DFT results

At the DFT (r2SCAN) level, a (10-14)-oriented surface of BiAl(BO3)2 (No. 148) (on: cation) shows an energy change upon CO adsorption on a metal or metalloid ion of -0.35 eV, an energy change upon H2O adsorption on a metal or metalloid ion of -0.92 eV and an adsorption energy difference (CO minus H2O) at a metal or metalloid cation site of 0.57 eV.
At the DFT (r2SCAN) level, a (1 1 1)-oriented surface of aluminate sodalite Sr4Al6O12S (remark: may be polar) shows a γ_surf of 1.4 J/m^2.
According to hybrid DFT (HSE06), In2O3 (No. 62) has a calculated band-gap energy of 1.7 eV. As measured, In2O3 (Ia-3) has a band gap of 2.8 eV (indirect).
According to the study of doping limits (r2SCAN, against HSE06's band edges), BiScO4 (I41md) has a Fermi-level limit for hole doping, measured upward from the top of the valence band of 1.31 eV and an n-type doping limit (E_CBM − EF) of -0.71 eV.
According to DFT (r2SCAN), Li4TeO5 (No. 2) has an atomic volume of 9 Å3/atom. As measured, it has a volume of 9.12 Å³/atom (diffraction).
At the r2SCAN+rVV10 level, the neutral V_Cu defect in BaCuTe2 (No. 129) (Cu-rich) shows a formation energy E_f of 0.4 eV.
According to r2SCAN+rVV10, CuGa3As2Se2 (P-4m2) has a density of 5.47 g/cm³, an energy above the convex hull of competing phases of 10 meV atom⁻¹ and an E_coh per atom of 3.59 eV atom⁻¹.
According to DFT (r2SCAN), the (1-10) surface of Gd3CuO6 (P-1) has an ionization potential (IP) of 5.9 eV.
According to HSE06+D3, Cu3AsTe4 (No. 121) has an E_f of 0.0 eV atom⁻¹.
At the DFT (r2SCAN) level, Zr3Ge (No. 86) shows a density of 6.81 g/cm³, an energy above the convex hull of competing phases of 8 meV atom⁻¹, an E_coh per atom of 5.83 eV atom⁻¹ and a N(EF) of 0.99 per eV per atom.
According to r2SCANh, MgV2O5 (No. 63) has a calculated minimum direct energy gap of 3.10 eV, a density of 3.42 g/cm³ and an energy above the convex hull of competing phases of 6 meV atom⁻¹.
According to r2SCAN+rVV10, Rb2Hg3Br8 (No. 12) has a K0 of 12 GPa.
According to r2SCAN+rVV10, a (0 2 1)-oriented surface of KNa3Ga4Se6 (No. 12) has a γ_surf of 0.5 J/m^2.
At the DFT (r2SCAN) level, a (0 1 0)-oriented surface of ZrGe2 (No. 63) (remark: on (010), O next to Zr, H to Ge and Zr) shows a ΔE‡_diss from H2O(g) (r²SCAN) of 0.59 eV, a r2SCAN E_act for H2O_ads dissociation of 1.09 eV, a r2SCAN transition-state energy for H2O dissociation of 0.593 eV and an energy of dissociatively adsorbed H2O with adjacent fragments, using the r²SCAN functional of -0.09 eV.
According to DFT (r2SCAN), a (0 0 1)-oriented surface of Ca23MgTi4O32 (No. 65) has a γ_surf of 0.7 J/m^2.
According to hybrid DFT (HSE06), InNbO4 (No. 13) has an n-type Fermi surface complexity factor Nv*K* from HSE06 of 2.2, a HSE06 conduction-band effective mass in the light-mass direction of 0.95 m_e, a largest principal electron effective mass (HSE06) of 1.73 m_e, a smallest HSE06 direct gap between the first and second conduction bands near the band edge of 0.10 eV, an assured n-type complexity factor calculated with the HSE06 hybrid functional of 2 and an assured electron density-of-states effective mass (HSE06) of 1.99 m_e.